tetragonal ordered Na0.5Li0.5H (P4/mmm), +2% biaxial strain in the (001) plane by GW (G0W0 from PBE) -> computed band gap 5.68 eV
trigonal W3TiS7Se (P3m1) by PBE+rVV10L -> density of states within about 0.4 eV of the Fermi level 0.169 states/eV per atom
orthorhombic GeSi4C4Sn (Imm2) by MACE-MPA-0 (machine-learned potential) -> shear modulus (Hill average) 81.47 GPa, Young's modulus (Hill average) 206.8 GPa
orthorhombic MoW2Se9 (Cmmm) by PET-MAD-S 1.6 (machine-learned potential) (remark: without LO-TO splitting) -> highest zone-center phonon 268 cm⁻¹
trigonal CaSc2Si2O8 (P-3c1) by MACE-MPA-0 (machine-learned potential) -> formation energy -3.28 eV per atom
triclinic Mg4SnGeSi2N8 (P1), -2% uniaxial strain along [001] by HSE06+D3(BJ) -> computed smallest direct gap 4.280 eV
cubic ordered Ga0.25Al0.75N (P-43m), at 12 GPa by HSE06 -> computed smallest direct gap 4.709 eV; vs experiment: Ga0.25Al0.75N (alloy, wurtzite, P63mc): band gap = 5.25 eV (film, 300 K, deep-UV photoluminescence)
monoclinic PtPdNi2Ge4 (Pm), -2.25% uniaxial strain along [010] by PET-OMat-S (machine-learned potential) -> volume 15.2 Å³ per atom
monoclinic NaW2S4 (P2/m) by MACE-MPA-0 (machine-learned potential) -> bulk modulus 41 GPa
RhO2, sheet, -1% biaxial strain in its plane by PET-OMat-S (machine-learned potential) -> energy relative to the unstrained cell 2.423 meV/atom, mean in-plane stress, positive in tension -1.396 N/m
orthorhombic Zn4SSe2Te (Pmm2), -2% uniaxial strain along [100] by PBE -> computed smallest direct gap 1.047 eV
zinc-blende CdS (F-43m), at 2 GPa by PBEsol (remark: doubtful) -> static dielectric constant 9.6; vs experiment: CdS (wurtzite, P63mc) at ambient pressure: static permittivity = 8.7 (298 K, clamped)
Ba3ZrSn2O9 (Cmmm) by rigid-ion Morse (force field) -> volume 14.3 Å³ per atom
monoclinic ordered Sn0.5Si0.5O2 (C2) by RPBE (remark: doubtful: it includes the strain energy of another functional's geometry) -> formation energy -1.84 eV per atom
MgO (Fm-3m), -0.75% uniaxial strain along [110] by PBE+D3(BJ) -> computed smallest direct gap 4.820 eV; vs experiment: unstrained MgO (rocksalt, Fm-3m): band gap = 7.67 eV (direct)
rhombohedral CrCo3 (R-3m) by MEAM (force field) -> volume 11.2 Å³ per atom
hexagonal GdYN2 (P-6m2), at 5 GPa by PBEsol -> lowest optical phonon at the zone centre (negative if imaginary) -60.89 cm⁻¹
L12 LaPd3 (Pm-3m) by r2SCAN (remark: doubtful) -> density of states within about 0.2 eV of the Fermi level 0.230 states/eV per atom, mean Fermi velocity 7.871 10⁵ m/s
rhombohedral GaAlO3 (R32) by WC -> computed band gap 4.01 eV; vs experiment: GaAlO3 (alloy, R-3c): band gap = 6.45 eV (film, XPS energy-loss onset)
chalcopyrite CuGaSe2, at 2 GPa by PBEsol -> lowest optical phonon at the zone centre (negative if imaginary) 60.58 cm⁻¹
orthorhombic TaNb3C2N2 (Pmm2), +1.5% biaxial strain in the (001) plane by r2SCAN -> longest distance from Nb to its first shell of neighbours 2.282 Å, strain normal to the (001) plane -0.811 %
trigonal MgCd3Zn4O8 (P3m1), +2.25% biaxial strain in the (0001) plane, other dimensions held by PBE -> mean distance to the nearest neighbour 2.054 Å, shortest distance from Zn to its first shell of neighbours 1.998 Å, longest distance from Zn to its first shell of neighbours 2.094 Å
CuAu-ordered In0.5Ga0.5Sb, +1.8% shear strain between [110] and [001] by CHGNet 0.3.0 (machine-learned potential) (remark: without LO-TO splitting) -> highest zone-center phonon 130 cm⁻¹
L12 PtCu3 by PET-OMat-S (machine-learned potential) -> volume 12.8 Å³ per atom
trigonal NbTe (P-3m1) by HSE06 -> computed band gap 0.00 eV
rhombohedral ordered Hg0.5Zn0.5Te (R3m) by PET-OMAD-S (machine-learned potential) (remark: without LO-TO splitting) -> highest zone-center phonon 174 cm⁻¹
tetragonal Sb2O3 (P-42_1c) by PBEsol -> density 6.375 g/cm³, lattice constant c 5.390 Å; vs experiment: Sb2O3 (orthorhombic (valentinite), Pccn): density = 5.67 g/cm³ (298 K)
trigonal Cs2BaZrS4 (P-3m1) by PET-OMat-S (machine-learned potential) -> volume 31.6 Å³ per atom
monoclinic In5AlN3Sb3 (Pm), on the lattice of Ga5AlN3Sb3 by PBE -> density of states within about 0.4 eV of the Fermi level 0.238 states/eV per atom
CsI (Fm-3m) by LAK -> computed smallest direct gap 4.215 eV; vs experiment: CsI (Pm-3m): band gap = 6.37 eV
cubic NaSrIn3P4 (P-43m) by MACE-MPA-0+D3(BJ) (machine-learned potential) -> shear modulus (Hill average) 10.67 GPa, Young's modulus (Hill average) 29.99 GPa, elastic constant C11 69.64 GPa, elastic constant C12 44.39 GPa, elastic constant C44 9.53 GPa, Poisson's ratio (Hill average) 0.405
tetragonal AgNaHI (P4mm) by revPBE -> volume 26.2 Å³ per atom